Formula & Space group & Case & Functional & Result & measured \\
\hline
Ti4TaC5 & I4/m & - & DFT-HSE06 & mean density of states in a window of roughly ±0.4 eV centred on E_F 0.153 states/eV per atom & - \\
chalcopyrite-type zinc tin phosphide & - & Bi_{P} defect, 12.5% Bi & DD-RSH-CAM & calculated largest E_g near the Fermi energy 0.810 eV; calculated energy of the lowest unoccupied state relative to the highest occupied state 0.810 eV & undoped ZnSnP2 (I-42d): band gap = 1.68 eV \\
CrW2(1 1 0) slab & I4/mmm & 10.8 Å film & DFT-PBEsol & mean density of states in a window of roughly ±0.2 eV centred on E_F 0.804 states/eV per atom & - \\
Pt3TaSe8 & P-3m1 & V_{Pt} (q = 0) defect (site 1 of 2), 36-atom cell & MS1 & mean density of states in a window of roughly ±0.4 eV centred on E_F 0.420 states/eV per atom & - \\